DFT results

Task: estimate the r2SCAN+D3(BJ) result for Ga2TeS (P63mc) (at 4 GPa) (remark: without LO-TO splitting).
Answer: highest-frequency Γ mode without LO–TO splitting 334 cm^-1

Q: What does r2SCAN0 give for Hg₃Mg₃S₅Te (P3m1)?
A: The theoretical bandgap energy is 0.96 eV.

Q: What does MACE-MPA-0 (machine-learned potential) give for LaPt₂Al₂ (P4/mmm)?
A: The G_Hill is 45.37 GPa, the Young's modulus (Voigt–Reuss–Hill average) is 120.2 GPa, the elastic modulus C11 is 160.2 GPa, the elastic modulus C12 is 76.87 GPa, the elastic modulus C13 is 84.72 GPa and the elastic modulus C33 is 228.1 GPa.

Q: What does HSEsol give for Ca₄PdPtAu₂P₄ (Imm2)?
A: The theoretical bandgap energy is 0.00 eV.

Task: estimate the MACE-MPA-0 (machine-learned potential) result for CuBO2 (C2/m).
Answer: ΔE_f -1.63 eV per atom

Task: estimate the HSE06 hybrid DFT result for Hf2ZrIr6Pt3 (C2/m) (+0.75% biaxial strain in the (001) plane).
Answer: electronic density of states near the Fermi level (within about 0.4 eV) 0.330 states/eV per atom, energy difference ΔE with respect to the unstrained lattice 3.461 meV atom⁻¹ and half-trace of the in-plane stress tensor (compression negative) 4.664 GPa

Task: estimate the rev-vdW-DF2 result for BaCaIn2Al2Te8 (P422).
Answer: volume per atom 34.8 Å³/atom

Q: What does GGA-PBEsol give for Pd₆InSn (Fm3̄m)?
A: The volume per atom is 15.7 Å³/atom.

Task: estimate the GGA-PBEsol result for Sc₂Zr₂FeRuCo₂ (I4mm) ((001) plane strained biaxially by -1.2%).
Answer: frequency of the lowest Γ-point optical mode (negative values denote imaginary frequencies) 123.1 cm^-1

Q: What does CAM-B3LYP+SOC give for Na₂TiTeO₆ (R3̄) (remark: without LO-TO splitting)?
A: The highest-frequency Γ mode without LO–TO splitting is 905 cm^-1.

Task: estimate the AM05 result for SrAgZnAl2 (Imm2).
Answer: ΔE_f -0.21 eV per atom

Q: What does HSE06 hybrid DFT give for SrCaZn (P4/nmm)?
A: The frequency of the lowest Γ-point optical mode (negative values denote imaginary frequencies) is 63.23 cm^-1.

Q: What does BEEF-vdW give for NbPt₂Se₃Te₃ (P3m1)?
A: The ΔE_f is -0.34 eV per atom.

Q: What does PET-OMat-S (machine-learned potential) give for Cs2HfI6 (Fm-3m)?
A: The volume per atom is 48.1 Å³/atom.
Measurements on it find a volume of 43.46 Å³/atom (diffraction).

Q: What does PET-OMAD-S (machine-learned potential) give for BaRu₂BGe₂ (P4/mmm) (remark: without LO-TO splitting)?
A: The highest-frequency Γ mode without LO–TO splitting is 565 cm^-1.

Task: estimate the PET-OMat-S (machine-learned potential) result for SrMg6In2 (P4/mmm).
Answer: G_Hill 14.54 GPa, Young's modulus (Voigt–Reuss–Hill average) 38.08 GPa, elastic modulus C11 46.90 GPa, elastic modulus C12 22.01 GPa, elastic modulus C13 29.87 GPa and elastic modulus C33 43.41 GPa

Q: What does PBEsol+U give for perovskite-type SmRh₃B (remark: doubtful: the cells may be in different spin or electronic states, so their differences needn't come from the stated change)?
A: The magnetic moment is 1.00 μ_B/atom.

Task: estimate the r2SCAN meta-GGA result for MoRuRhPt (Pmmm).
Answer: resistivity ρ at 300 K 20.9 μΩ·cm

Task: estimate the PBE0 result for PbMg2H6 (P4/mmm).
Answer: theoretical direct band gap 4.415 eV

Task: estimate the GGA-PBEsol result for IrAgZn₄Si₂ (P6̄m2).
Answer: ΔE_f -0.05 eV per atom

Q: What does rev-vdW-DF2 give for La₂Ir (P3̄m1)?
A: The electronic density of states near the Fermi level (within about 0.2 eV) is 0.886 states/eV per atom and the average band velocity magnitude at E_F is 3.921 10⁵ m/s.

Q: What does r2SCAN meta-GGA give for AlPO4 (P21) (-1.2% biaxial strain in the (001) plane)?
A: The volume per atom is 15.0 Å³/atom.
Experiment gives unstrained AlPO4 (P3221) a volume of 12.88 Å³/atom (298 K, diffraction).

Q: What does GGA-PBEsol give for LuRu3B2 (P6/mmm)?
A: The ΔE_f is -0.47 eV per atom.

Q: What does PBEsol+SOC give for Ti₃NbCu₂ (P4/mmm) (lattice parameters set to Ti₃NbPd₂ values)?
A: The magnetic moment is 0.17 μ_B/atom.